Calculated properties

| Crystal | Symmetry | System | Method | Remark | Result | measured |
|---|---|---|---|---|---|---|
| tetragonal CdAl2S4 (cadmium thioaluminate) | No. 82 | under an applied pressure of 4 GPa | HSE06@PBE | - | calculated minimum direct band gap 4.211 eV | CdAl2S4 (tetragonal, I-4) at ambient pressure: band gap = 4.2 eV (approximate) |
| GeSc2Te4 | - | two-dimensional (2D) nanosheet, uniaxial strain of +2.4% parallel to the shortest primitive vector | PBEsol | - | calculated minimum direct band gap 1.063 eV | - |
| PdCoO2 delafossite | - | uniaxial strain ε = -1.5% along [11-20] | PBEsol | - | a-axis length 2.813 Å; lattice constant c 17.67 Å; mass density 8.201 g cm⁻³; average nearest-neighbor distance ⟨d_NN⟩ 1.904 Å; shortest bond length from O to its first coordination sphere 1.878 Å; maximum first-shell O–neighbour separation r_max 1.982 Å | unstrained PdCoO2 (delafossite 3R, R-3m): a = 2.831, c = 17.746 Å (hexagonal setting, powder X-ray diffraction) |
| trigonal HfMoN2 | No. 164 | - | PET-MAD-S 1.6 (machine-learned potential) | - | elastic constant C44 202.6 GPa; Poisson's ratio ν_H in the Hill approximation 0.262; isotropic aggregate V_P 6.405 km/s; speed of sound (shear waves, polycrystal) 3.640 km/s; θ_D from the mean sound velocity 540.5 K | - |
| MgZnTe2 | R3m | - | GW (G0W0@PBE) | - | calculated minimum direct band gap 2.546 eV | - |
| rhombohedral KBe2BO3F2 | No. 155 | uniaxial strain ε = +1.6% along [11-20] | mBJ | - | directionally averaged hole effective mass (harmonic mean) 4.088 mₑ | - |
| Ru (ruthenium) | - | (10-10) in-plane biaxial strain of +1.5%, no out-of-plane cell relaxation | r2SCAN | - | density of states within about 0.2 eV of the Fermi energy 0.827 states/eV per atom; ⟨v_F⟩ 6.422 10⁵ m/s; strain energy E_s 14.84 meV per atom; mean biaxial stress (tension positive) 11.52 GPa | - |
| tetragonal ThTc2Si2 | No. 139 | +1.6% (001) biaxial strain | optB86b-vdW | - | cell volume per atom 17.8 Å³ per atom | - |
| pyrite copper disulfide | - | - | LDA | - | density of states within about 0.4 eV of the Fermi energy 0.498 states/eV per atom | - |
| tetragonal SiGe5N8 | No. 82 | - | PET-MAD-S 1.6 (machine-learned potential) | without LO-TO splitting | highest optical phonon frequency at Γ 881 cm⁻¹ | - |
| Y3Sc2AlN6 | Cm | -0.8% biaxial strain in the (100) plane | MACE-MPA-0 (machine-learned potential) | - | cell volume per atom 12.7 Å³ per atom | - |
| monoclinic PtMn3O7 | No. 11 | - | PBE+U | - | calculated gap between occupied and unoccupied bands at the sampled k-points (may overestimate the band gap, reported as 0 below 0.1 eV) 0.00 eV | - |